Calculated properties

4H-SiC (P63mc), at 6 GPa by PET-OMat-S (machine-learned potential) → atomic volume 10.2 Å³/atom [experimental value: SiC (R3m) at ambient pressure: volume = 10.36 Å³/atom (diffraction)]
BeCd₃O₄ (Cm) by DFT (PBE) → atomic volume 14.0 Å³/atom
Bi₂O₁₀SbTa (P4mm) by MACE-MPA-0 (machine-learned potential) (remark: doubtful: it relaxed to a cell whose proportions differ from the given one's by over 8%) → atomic volume 22.6 Å³/atom
WReSTe3 (P3m1) by PBE+D3(BJ) → atomic volume 21.8 Å³/atom
AlGa₃Sb₄ (P4̄3m) by DFT (PBE) → atomic volume 30.1 Å³/atom
HfO₄Zr (I4̄m2) by MACE-MPA-0 (machine-learned potential) → atomic volume 14.6 Å³/atom
O₆Sr₂TiZr (Fm3̄m) by r2SCAN meta-GGA → atomic volume 13.1 Å³/atom
AlHf₂N₃Ti₂ (P3̄m1) by DFT (PBEsol) → atomic volume 12.3 Å³/atom
B2 YZn (Pm-3m), +1% biaxial strain in the (111) plane by r2SCAN meta-GGA → atomic volume 23.0 Å³/atom [experimental value: unstrained YZn (Pm-3m): volume = 22.56 Å³/atom (diffraction)]
B₅GaN₅P (P3m1) by r²SCAN+D3(BJ) → atomic volume 9.3 Å³/atom
BaLi₂O₅Y (P4/mmm) by DFT (PBE) → atomic volume 12.4 Å³/atom
B20 MnSi (P213) by MACE-MPA-0 (machine-learned potential) → atomic volume 11.8 Å³/atom [experimental value: volume = 11.84 Å³/atom (diffraction)]